{"formula": "Li2VSe2", "sg": "P-4m2", "xc": "SevenNet-l3i5 (machine-learned potential)", "V/N [Å³/atom]": 21.1}
{"formula": "Mg2ZnO3", "sg": "P-3m1", "case": "(0001) plane strained biaxially by -2.4%", "xc": "r2SCAN meta-GGA", "V/N [Å³/atom]": 9.1}
{"formula": "SnGe", "sg": "I2_12_12_1", "xc": "GFN1-xTB (tight binding)", "V/N [Å³/atom]": 28.2}
{"formula": "Ca3AsI3", "sg": "Pm-3m", "xc": "DFT-LDA", "V/N [Å³/atom]": 32.1}
{"formula": "gallium dichloride (GaCl2)", "sg": "Pnna", "case": "(001) plane strained biaxially by -1.5%", "xc": "DFT (PBEsol)", "V/N [Å³/atom]": 26.0, "experiment": "unstrained GaCl2 (Pnna): volume 27.92 Å³/atom (diffraction)"}
{"formula": "Cr2BiCo3O8", "sg": "R-3m", "xc": "PBE+U", "V/N [Å³/atom]": 11.9}
{"formula": "CsRbI8", "sg": "Pc", "case": "(001) plane strained biaxially by +1%", "xc": "PET-MAD-S 1.6 (machine-learned potential)", "V/N [Å³/atom]": 47.7}
{"formula": "lead bromide (PbBr2)", "sg": "Cmce", "case": "(001) plane strained biaxially by +1%", "xc": "rev-vdW-DF2", "V/N [Å³/atom]": 36.5, "experiment": "unstrained PbBr2 (Pnma): volume 30.34 Å³/atom (diffraction)"}
{"formula": "Sc2CuO4", "sg": "R3m", "xc": "SevenNet-l3i5 (machine-learned potential)", "remark": "doubtful: it relaxed to a cell whose proportions differ from the given one's by over 8%", "V/N [Å³/atom]": 12.5}
{"formula": "SrPbHf2O6", "sg": "Amm2", "case": "-2.4% strain applied along the [010] axis", "xc": "DFT (PBEsol)", "V/N [Å³/atom]": 13.6}
{"formula": "In5Bi3", "sg": "R3m", "xc": "PET-OMAD-S (machine-learned potential)", "V/N [Å³/atom]": 28.8}
{"formula": "Na2Ti2Sb2O", "sg": "I4/mmm", "case": "+1.2% biaxial strain in the (110) plane", "xc": "DFT (PBE)", "V/N [Å³/atom]": 21.0, "experiment": "unstrained Na2Ti2Sb2O (I4/mmm): volume 20.40 Å³/atom (diffraction)"}